Task: estimate the MS-B86bl result for In4PN2Sb [#115].
Answer: volume 22.4 Å3/atom

Q: What does DFT-PBEsol give for ordered AlP0.5Sb0.5 [#160] (at 2 GPa)?
A: The volume is 23.8 Å3/atom.

Q: What does DFT-r2SCAN give for LiZrRuBi [#216]?
A: The volume is 17.5 Å3/atom.

Q: What does DFT (LDA) give for Cs2PbCl2At2 [I4/mmm]?
A: The volume is 41.0 Å3/atom.

Task: estimate the DFT-PBEsol result for TaRu3RhAl3 [#38].
Answer: volume 13.8 Å3/atom

Task: estimate the TPSS result for half-Heusler TiPtGe (-1.5% biaxial strain in the (110) plane).
Answer: volume 17.4 Å3/atom

Q: What does DFT-HSE06 give for TiNbC2 [#160]?
A: The volume is 10.8 Å3/atom.

Task: estimate the SevenNet-0 (machine-learned potential) result for inverse Heusler Ti2CoAl.
Answer: volume 14.4 Å3/atom

Q: What does r²SCAN+SOC give for CdN6 [#5] (+1.2% uniaxial strain along [100])?
A: The volume is 14.4 Å3/atom.

Task: estimate the HISS result for MgZn3S2Se2 [#166].
Answer: volume 17.8 Å3/atom

Q: What does DFT-PBEsol give for Ti2InC [R3m]?
A: The volume is 14.7 Å3/atom.

Task: estimate the BEEF-vdW result for Hf3TaCN3 [#123].
Answer: volume 11.6 Å3/atom

Task: estimate the DFT-r2SCAN result for wurtzite cadmium sulphide (-2% uniaxial strain along [0001]).
Answer: volume 25.2 Å3/atom
When unstrained CdS (P63mc) is measured, the volume is 25.12 Å³/atom (diffraction).

Q: What does SCAN+rVV10 give for TaMoRhPt [#47]?
A: The volume is 14.9 Å3/atom.

Q: What does DFT (LDA) give for hcp In [P63/mmc]?
A: The volume is 24.8 Å3/atom.
Experimentally, In (I4/mmm) has a volume of 26.02 Å³/atom (diffraction).

Q: What does DFT-r2SCAN give for Zn4As2IBr [#82] (+0.8% biaxial strain in the (100) plane)?
A: The volume is 26.3 Å3/atom.

Q: What does DFT (LDA) give for Zr2S [#194]?
A: The volume is 19.3 Å3/atom.

Q: What does DFT-PBEsol give for SnGe5 [#44] (+4.5% biaxial strain in the (010) plane)?
A: The volume is 26.4 Å3/atom.

Task: estimate the DFT-r2SCAN result for BaTiNb2O8 [#164] (-3% uniaxial strain along [11-20]).
Answer: volume 16.8 Å3/atom

Task: estimate the DFT-r2SCAN result for ordered Cs0.25K0.75Cl [#65].
Answer: volume 34.2 Å3/atom

Task: estimate the r²SCAN+rVV10 result for Ge2Sc2S2Te3 [#160].
Answer: volume 25.2 Å3/atom

Task: estimate the DFT-PBEsol result for Co2NiCu3Sn6 [R-3] (at 16 GPa).
Answer: volume 15.6 Å3/atom

Task: estimate the DFT-r2SCAN result for Ag4Zn2Ge [Cmmm].
Answer: volume 17.3 Å3/atom

Q: What does MACE-MPA-0 (machine-learned potential) give for Fe7Ga [#139] (-1.5% biaxial strain in the (110) plane)?
A: The volume is 12.0 Å3/atom.

Task: estimate the PET-OMAD-S (machine-learned potential) result for Zr2PtIrSi2 [#31].
Answer: volume 15.9 Å3/atom

Q: What does r²SCAN-L give for Y3LuAl4 [#229]?
A: The volume is 22.6 Å3/atom.

Task: estimate the DFT-PBEsol result for LaScInN3 [#44].
Answer: volume 14.4 Å3/atom

Task: estimate the DFT (LDA) result for RuZn2 [P4/mmm].
Answer: volume 16.2 Å3/atom

Q: What does DFT-r2SCAN give for rock-salt indium arsenide?
A: The volume is 23.0 Å3/atom.
In experiments on InAs (F-43m), the volume is 27.79 Å³/atom (diffraction).

Task: estimate the HISS result for anti-ThCr2Si2-type La2BiO2.
Answer: volume 23.5 Å3/atom

Q: What does HSE06+D3(BJ) give for SbScSe2Te [#8]?
A: The volume is 26.1 Å3/atom.

Task: estimate the DFT-HSE06 result for CaLaNi [#63].
Answer: volume 29.8 Å3/atom